Within GW (G0W0 from r2SCAN), LiSb3O8 in P21/c, no. 14 is found to have a computed least direct gap of 3.64 eV, a quasiparticle weight at valence top of 0.77, a quasiparticle weight at conduction bottom of 0.82, a computed band gap with spin-orbit coupling of 3.65 eV and a computed least direct gap with spin-orbit coupling of 3.65 eV.

Rb2KMg2F7 in I4/mmm, no. 139 was studied in r²SCAN, where its computed least direct gap equals 7.73 eV.

CuAsTe2 in Pnma, no. 62 was studied in r2SCAN+rVV10, where its computed least direct gap equals 0.43 eV and its computed band gap with spin-orbit coupling equals 0.22 eV.

Within HSE06, brownmillerite-type Sr2Fe2O5 in Ima2, no. 46 is found to have a computed least direct gap of 3.30 eV. Experimentally, Sr2Fe2O5 (Ima2) has a band gap of 2.0 eV (film, optical transmission edge).

Within HSE06, LaGdH2Cl4 in P-6m2, no. 187 is found to have a computed least direct gap of 5.32 eV.

Na2UO4 in Pbca was studied in r²SCAN, where its computed least direct gap equals 2.35 eV and its computed band gap with spin-orbit coupling equals 1.91 eV.

YCuMgSe3 in P21/m, no. 11 was studied in HSE06, where its computed least direct gap equals 1.62 eV and its computed band gap with spin-orbit coupling equals 1.56 eV.

Within HSE06, fergusonite-type europium tantalate is found to have a computed least direct gap of 3.41 eV.

Within HSE06, K2Mn3V2O8(CO3) in P63/m, no. 176 is found to have a computed least direct gap of 3.34 eV.

Cs2NbSBr5 in I4mm, no. 107 was studied in HSE06, where its computed least direct gap equals 2.37 eV, its computed band gap with spin-orbit coupling equals 2.20 eV and its computed least direct gap with spin-orbit coupling equals 2.26 eV.

Within HSE06, LiMnBO3 in P-6 is found to have a computed least direct gap of 4.21 eV.

CoIn2O4 (cobalt indate) in Fd-3m, no. 227 was studied in HSE06, where its computed least direct gap equals 2.44 eV.